DFT results

- chalcopyrite MgGeSb<sub>2</sub>: HSE06 hybrid DFT V/N 31.3 Å^3/atom
- GeO<sub>2</sub> (C2/m, no. 12): rigid-ion Morse (force field) V/N 9.9 Å^3/atom; vs measured: GeO2 (P42/mnm): volume 9.26 Å³/atom (diffraction)
- Ti<sub>5</sub>Ni<sub>3</sub> (P4/mmm, no. 123): DFT (PBEsol) V/N 13.9 Å^3/atom
- Ag3Al (C2/m): DFT (PBEsol) (remark: doubtful: it relaxed to a cell whose proportions differ from the given one's by over 8%) V/N 16.2 Å^3/atom
- ZrTiS2Se2 (P2/m): vdW-DF2 V/N 24.9 Å^3/atom
- Ba4Au3 (C2/m): HSE06 hybrid DFT V/N 43.5 Å^3/atom
- ordered K<sub>0.5</sub>Rb<sub>1.5</sub>CdCl<sub>2</sub>Br<sub>2</sub> (Amm2, no. 38): DFT (PBEsol) V/N 32.0 Å^3/atom
- Ag<sub>5</sub>Cu<sub>2</sub>Au (Pmm2, no. 25): EAM (force field) V/N 15.9 Å^3/atom